Calculated properties

Q: What does DFT (LDA) give for the (110) surface of TaNb2Mo3 (P4/mmm) (6.8 Å film)?
A: The density of states within about 0.2 eV of the Fermi level is 1.151 states/eV per atom.

Task: estimate the HISS result for the (100) surface plane of barium silver antimonide BaAg₄Sb₂ (#136) (slab thickness = 12.7 Å).
Answer: work function 4.34 eV

Q: What does WC give for the (311) surface plane of L12-ordered Au₃Cu (slab thickness = 6.0 Å)?
A: The work function is 4.79 eV.

Task: estimate the mBEEF result for cadmium at the indium position (site 2 of 2) in indium gallium phosphide In₂GaP₃ (#4) (1 in every 8 substituted) (remark: doubtful: it includes the strain energy of another functional's geometry).
Answer: substitution energy 1.14 eV

Q: What does DFT-PBEsol give for the (001) surface plane of calcium aluminum fluoride CaAlF₆ (#225) (slab thickness = 4.0 Å)?
A: The surface energy is 0.36 J/m².

Q: What does r²SCAN+D3(BJ) give for the (110) surface of MgAuSb (F-43m) (11.4 Å film)?
A: The surface energy is 0.90 J/m².

Task: estimate the DFT-PBEsol result for PbCdSn₂SeS₃ (#8).
Answer: volume 24.0 Å³ per atom

Q: What does DFT (LDA) give for indium at the germanium position in GeSe₂ (#122) (1 in every 16 substituted) (remark: doubtful: it includes the strain energy of another functional's geometry)?
A: The substitution energy is 0.24 eV.

Q: What does DFT (r2SCAN) give for aluminum at the boron position (6-fold site) in iridium boride IrB₃ (#194) (1 in every 54 substituted)?
A: The substitution energy is 2.08 eV.

Task: estimate the MS0 result for hexagonal LaCl₃.
Answer: energy of formation -2.61 eV per atom
In experiments on LaCl3 (P63/m), the formation enthalpy is -1072 kJ/mol (powder, average of published experimental values).

Q: What does MACE-MPA-0 (machine-learned potential) give for a neutral In-on-Zn antisite in CaZnIn (Pnma) (24-atom cell, from the pure elements)?
A: The defect formation energy is -0.07 eV.

Task: estimate the SevenNet-0 (machine-learned potential) result for tungsten at the platinum position in NiAs-type PtSn (1 in every 16 substituted).
Answer: substitution energy 2.06 eV